Computed values

formula & symmetry & system & experiment & theory & calculated band gap [eV] \\
\hline
rock-salt quicklime & Fm-3m, #225 & under uniaxial strain of +1.2% in the [110] direction & unstrained CaO (NaCl type, Fm-3m): band gap = 7.0 eV (approximate value) & LDA & 3.44 \\
Ti4AlGa & Cmmm & - & - & PBEsol & 0.00 \\
AlYCl6 & C2, #5 & - & - & vdW-DF-C09 & 4.42 \\
B20 ruthenium monosilicide & - & (111) in-plane biaxial strain of +1.5% & unstrained RuSi (P213): band gap = 0.31 eV (activated resistivity) & MN15-L & 0.27 \\
In2TeS4 & C2/m & - & - & HSE06+D3 & 1.73 \\
Pb6S2SeTe3 & Pmmm, #47 & (001) in-plane biaxial strain of -1.5% & - & PBEsol & 0.00 \\
Pt6ZnMg & Fm-3m, #225 & (111) in-plane biaxial strain of -0.8% & - & r2SCAN & 0.00 \\
Cd4Hg2SeTe5 & Cm & - & - & r2SCAN & 0.43 \\